{"formula": "PbSiCSn", "sg": "Pmm2, no. 25", "case": "keeping the GeSiCSn lattice", "xc": "r2SCAN+rVV10", "N(E) within ~0.2 eV of EF [states/eV per atom]": 0.245}
{"formula": "WTe₂ (tungsten(IV) telluride)", "case": "2D sheet", "xc": "revPBE", "average in-plane Young's modulus of the sheet [N/m]": 83.21}
{"formula": "Pt-Cu compound PtCu₃", "sg": "Pm3̄m, no. 221", "xc": "PBEsol", "remark": "doubtful", "average band velocity magnitude at EF [10⁵ m/s]": 5.065}
{"formula": "rutile germanium oxide", "sg": "P4₂/mnm, no. 136", "case": "+1% (001) biaxial strain, out-of-plane dimension fixed", "xc": "PBEsol", "static εr": 15.0, "experiment": "unstrained GeO2 (P42/mnm): static permittivity = 14.5 (single crystal, in the basal plane, infrared reflectance)"}
{"formula": "Ta2TiVC4", "sg": "P2/m", "case": "-2% biaxial strain in the (010) plane", "xc": "PBEsol", "longest Ta–neighbour distance in the first coordination sphere [Å]": 2.195, "(010) out-of-plane strain [%]": 1.232}
{"formula": "Al2O3", "sg": "Pna21", "case": "-1% biaxial strain in the (001) plane", "xc": "rigid-ion Morse (force field)", "mean atomic volume [Å³/atom]": 8.6, "experiment": "unstrained Al2O3 (Pna21): volume = 9.03 Å³/atom (diffraction)"}
{"formula": "gold phosphide Au₂P₃", "sg": "C2/m, no. 12", "case": "under 1.5 GPa pressure", "xc": "PBE", "longest Au–neighbour distance in the first coordination sphere [Å]": 2.354, "relative volume variation [%]": -1.826}
{"formula": "barium tin titanium oxide Ba₂SnTiO₆", "sg": "P4/mmm, no. 123", "case": "(001) plane strained biaxially by +1.6%", "xc": "PET-OMAD-S (machine-learned potential)", "mean atomic volume [Å³/atom]": 13.6}